Simulation summary

| Compound | Symmetry | System | Method | Remark | Mean atomic volume [Å³ per atom] | lab value |
|---|---|---|---|---|---|---|
| monoclinic W₄Nb₂TaMo | C2/m, No. 12 | - | PBEsol | - | 16.2 | - |
| YSn2N3 | I4/mmm | - | PET-OMAD-S (machine-learned potential) | - | 14.1 | - |
| trigonal HgPb₅Se₃Te₃ | P3m1, No. 156 | - | PBEsol | - | 29.8 | - |
| orthorhombic Al₃Ga₄Sb₄As₃ | Imm2, No. 44 | - | r²SCAN | - | 26.4 | - |
| cubic CoRh₃ | Pm3̄m, No. 221 | +1.5% [110] uniaxial strain | OFR2 | - | 13.1 | - |
| monoclinic Al₆CuRu₂ | C2/c, No. 15 | -0.5% [010] uniaxial strain | PBEsol | - | 16.3 | - |
| tetragonal Cu₃TaZr₂ | P4/mmm, No. 123 | - | r²SCAN | - | 16.4 | - |
| PtAg3Cu4 | Pmm2 | - | r²SCAN | - | 14.2 | - |
| monoclinic Pt₂CoFe₉ | C2/m, No. 12 | (001) in-plane biaxial strain of +4.5% | SevenNet-l3i5 (machine-learned potential) | - | 13.2 | - |
| K2TaAlO6 | Fm-3m | -1.5% uniaxial strain along [001] | HSE06 | - | 11.8 | - |
| Hg2MgSTe2 | I-4m2 | +1% biaxial strain in the (110) plane | HSE06 | - | 31.7 | - |
| orthorhombic Sn₄TlCa | Immm, No. 71 | - | r²SCAN | - | 27.7 | - |
| trigonal AlIn₂P₂As | P3m1, No. 156 | - | r²SCAN | - | 24.7 | - |
| cubic ZnPt₂Sc | Fm3̄m, No. 225 | - | HSE12s | - | 16.0 | - |
| FeNi2B | Pnma | - | PBEsol | - | 9.3 | - |
| hexagonal Ag₂YMg | P6₃/mmc, No. 194 | - | r²SCAN | - | 21.7 | - |
| monoclinic Ru₂As₃Bi | Pm, No. 6 | - | LDA | - | 18.3 | - |
| tetragonal Ni₂Co₂GeSi | P4mm, No. 99 | - | r²SCAN | doubtful | 11.6 | - |
| orthorhombic NiZrGe | Pnma, No. 62 | - | MACE-MPA-0 (machine-learned potential) | - | 15.9 | - |
| Y2AsSb | R-3m | - | r²SCAN | - | 27.2 | - |
| tetragonal Co₅Y₂P₂ | P4/mmm, No. 123 | (001) in-plane biaxial strain of +3% | PBEsol | - | 14.0 | - |
| InCuO | P21/m | at 1.5 GPa | PBEsol | - | 16.1 | - |
| Heusler MnCo2Si | Fm-3m | +1.6% biaxial strain in the (001) plane | PET-OMat-S (machine-learned potential) | - | 11.3 | unstrained MnCo2Si (Fm-3m): volume = 11.09 Å³/atom (diffraction) |
| trigonal Pt₂SnS₂Se₄ | P3m1, No. 156 | -0.75% [0001] uniaxial strain | r2SCAN+D3(BJ) | - | 21.7 | - |